SrAl₂ZrO₆ (R32), P = 16 GPa; PBEsol (remark: doubtful); m_e*: 1.38 m₀
bismuth oxyselenide (Bi₂O₂Se) (I4/mmm), uniaxial [001] strain of +4.5%; PBEsol; cell length a: 3.843 angstrom; cell length c: 12.70 angstrom; D_calc: 9.367 g/cm³; mean NN distance: 2.517 angstrom; shortest bond length from Se to its first coordination sphere: 3.300 angstrom; largest Se–ligand distance in the first coordination shell: 3.843 angstrom; vs experiment: unstrained Bi2O2Se (tetragonal layered, I4/mmm): a = 3.88, c = 12.16 Å
barium iron niobate (Ba₂FeNbO₆) (P4/mmm), uniaxial [001] strain of +1.2%; PBEsol (remark: not the ground state); total magnetic moment per atom: 0.39 μ_B/atom
HfTa₂Nb₄N₇ (Cm); PET-MAD-S 1.6 (machine-learned potential) (remark: without LO-TO splitting); highest phonon wavenumber at q = 0 (without LO–TO splitting): 620 cm^-1
Sc₂MnFeSi₂ (P-4m2); SevenNet-l3i5 (machine-learned potential); G_H: 22.24 GPa; E_VRH: 62.69 GPa; elastic constant C11: 117.4 GPa; elastic constant C12: 106.4 GPa; elastic constant C13: 114.8 GPa; elastic constant C33: 160.6 GPa
ZrTiV₂O₈ (C222), uniaxial [100] strain of -1%; PBEsol; cell length a: 5.302 angstrom; unit-cell edge length b: 9.787 angstrom; cell length c: 5.390 angstrom; D_calc: 4.381 g/cm³; mean NN distance: 1.914 angstrom; shortest bond length from V to its first coordination sphere: 1.906 angstrom
RuCoSnAl (P4mm); optB88-vdW; electronic DOS in a window of about ±0.2 eV centered on the Fermi energy: 0.409 states/eV per atom; Fermi velocity averaged over the Fermi surface: 3.845 10⁵ m/s; DOS spin polarization near E_F: -1.11 %; highest spin moment of any atom: 0.406 μ_B
Sr₃CaCr₄O₁₂ (Pm); PBE+U; cell volume per atom: 11.5 Å³ per atom
ordered Mg₀.₄Zn₀.₆O (Imm2), biaxially strained by +3.6% in the (010) plane; rigid-ion Morse (force field); strain energy: 20.66 meV/atom; average in-plane stress (tensile positive): 7.805 GPa
potassium bromide (KBr) (Pm-3m), P = 2 GPa; LDA; mean clamped-ion dielectric constant: 3.245; long-wavelength index of refraction (isotropic average): 1.802; n_e − n_o: 0.000; vs experiment: KBr (Fm-3m) at ambient pressure: refractive index 1.56 (at 587.6 nm, 295 K); KBr (NaCl structure, Fm-3m) at ambient pressure: electronic permittivity 2.33 (square of refractive index)
beta-Sn3N4 (P63/m), -1% uniaxial strain along [0001]; CHGNet 0.3.0 (machine-learned potential); cell volume per atom: 17.4 Å³ per atom
BiNbI₈ (C2/m); PBE+D3(BJ); D_calc: 5.644 g/cm³; mean NN distance: 2.846 angstrom; cell length a: 12.83 angstrom; unit-cell edge length b: 8.411 angstrom; cell length c: 9.429 angstrom; cell angle beta (conventional cell): 130.4 °
ordered Sn₀.₂Si₀.₈C (I-4m2), biaxially strained by +0.75% in the (100) plane; PET-MAD-S 1.6 (machine-learned potential); cell volume per atom: 11.5 Å³ per atom
NbCr₄MoC₆ (P-6m2); PET-OMat-S (machine-learned potential); cell volume per atom: 9.2 Å³ per atom
TiSiC₂ (R3m); PET-OMat-S (machine-learned potential) (remark: without LO-TO splitting); highest phonon wavenumber at q = 0 (without LO–TO splitting): 733 cm^-1
NaYAsBr (R3m), (0001)-plane biaxial strain: +2%, cell clamped out of plane; PET-OMAD-S (machine-learned potential); strain energy: 6.000 meV/atom; average in-plane stress (tensile positive): 1.671 GPa
YFeGe3 (Cmmm); PBE; cell volume per atom: 18.6 Å³ per atom
WMo₂Si₆ (C222), biaxially strained by +1.5% in the (010) plane; PBE; cell volume per atom: 13.9 Å³ per atom
Sn2CSiO8 (C2); PBE; cell volume per atom: 14.3 Å³ per atom
ScBiAl2O6 (R3); PBE; ΔE_f: -2.59 eV atom⁻¹
CoCu (Pm-3m); SevenNet-l3i5 (machine-learned potential) (remark: without LO-TO splitting); highest phonon wavenumber at q = 0 (without LO–TO splitting): 279 cm^-1
GeSi₂N₄ (Pm), biaxially strained by +2% in the (001) plane; PET-OMat-S (machine-learned potential); strain energy: 11.18 meV/atom; average in-plane stress (tensile positive): 7.751 GPa
Tl2CS (R-3m); PBE (remark: doubtful: it includes the strain energy of another functional's geometry); ΔE_f: 0.94 eV atom⁻¹
MnGa₂SiO₆ (P-6m2); PET-OMat-S (machine-learned potential) (remark: without LO-TO splitting); highest phonon wavenumber at q = 0 (without LO–TO splitting): 856 cm^-1
InGaO₃ (R-3), biaxially strained by +1.6% in the (0001) plane; PBEsol (remark: doubtful); directionally averaged hole effective mass (harmonic mean): 2.117 m₀
ordered Sc₀.₆₂₅Al₀.₃₇₅N (P-6m2), P-6m2-type order, 75% pairs of dissimilar atoms; r2SCAN; cell length a: 3.597 angstrom; cell length c: 17.41 angstrom; D_calc: 3.555 g/cm³; mean NN distance: 2.077 angstrom
potassium tetrabromoplatinate(II) (K₂PtBr₄) (P4/mmm); PET-OMat-S (machine-learned potential) (remark: without LO-TO splitting); highest phonon wavenumber at q = 0 (without LO–TO splitting): 221 cm^-1; vs experiment: highest zone-centre phonon 232 cm⁻¹ (powder, far-infrared transmission)
HfSSe (P2₁/m), uniaxial [001] strain of +0.8%; PBE+D3(BJ); strain energy: 0.517 meV/atom; uniaxial normal stress (compression negative): 0.964 GPa
SnGeSb₄Te₈ (Cm), (001)-plane biaxial strain: +2.4%, cell clamped out of plane; PBEsol; strain energy: 9.997 meV/atom; average in-plane stress (tensile positive): 1.941 GPa
SnPb3O4 (I4mm), -2.4% biaxial strain in the (001) plane; rev-vdW-DF2; cell length a: 5.493 angstrom; cell length c: 10.36 angstrom; D_calc: 8.549 g/cm³; mean NN distance: 2.244 angstrom; shortest bond length from O to its first coordination sphere: 2.195 angstrom; largest O–ligand distance in the first coordination shell: 2.328 angstrom
SiC (P63mc); MACE-MPA-0 (machine-learned potential); ΔE_f: -0.28 eV atom⁻¹; vs experiment: SiC (phase not stated): formation enthalpy -65.3 kJ/mol (298 K, marked uncertain)
cassiterite (tin dioxide); PBEsol (remark: without LO-TO splitting); highest phonon wavenumber at q = 0 (without LO–TO splitting): 733 cm^-1; vs experiment: highest zone-centre phonon 781 cm⁻¹ (Raman)